compound & space group & case & functional & remark & result & experiment \\
\hline
tetragonal Hg4 S4 Te1 Zn1 & I-4, #82 & - & HSE06 hybrid DFT & without LO-TO splitting & ω_max(Γ) 285 1/cm & - \\
trigonal As3 Ga2 In4 Sb3 & P3m1, #156 & - & r2SCAN meta-GGA & - & cell volume per atom 30 Å³ per atom & - \\
Cd3ZnSe4 & R3m & - & SevenNet-0 (machine-learned potential) & without LO-TO splitting & ω_max(Γ) 202 1/cm & - \\
cubic ZnSnF6 (zinc hexafluorostannate) & Fm-3m, #225 & - & PET-MAD-S 1.6 (machine-learned potential) & - & cell volume per atom 16 Å³ per atom & ZnSnF6 (R-3): volume 13.55 Å³/atom (diffraction) \\
vacancy-ordered double perovskite cesium hafnium chloride & - & - & r2SCAN meta-GGA & - & computed minimum vertical band gap 4.675 eV & optical gap 5.6 eV (powder, photoluminescence excitation maximum of the intrinsic 375 nm emission) \\
Cs4AuBr3 & Cmmm & - & DFT (PBEsol) & - & bulk modulus B0 12 GPa & - \\
LaZrBi & P4/nmm & - & DFT (PBEsol) & - & near-Fermi-level density of states (DOS, window half-width ≈ 0.4 eV) 1.001 states/eV per atom & - \\
tetragonal Cu2 Li1 S4 Sb1 & I-42m, #121 & - & r2SCAN meta-GGA & - & minimum optical phonon frequency ω_min at the Γ point (imaginary modes negative) 76.67 1/cm & - \\
tetragonal Al2 Ru1 & I4/mmm, #139 & - & DFT (PBEsol) & without LO-TO splitting & ω_max(Γ) 447 1/cm & - \\
orthorhombic Ag2 Hg1 Si1 Te4 & Pmn2_1, #31 & - & MACE-MPA-0 (machine-learned potential) & - & cell volume per atom 33 Å³ per atom & - \\
monoclinic Ag1 Bi1 In2 Ni1 Sb1 & C2, #5 & at a pressure of 2 GPa & DFT (PBEsol) & - & near-Fermi-level density of states (DOS, window half-width ≈ 0.2 eV) 0.464 states/eV per atom & - \\
BiAlPAs & Cc & - & DFT (PBEsol) & - & cell volume per atom 24 Å³ per atom & - \\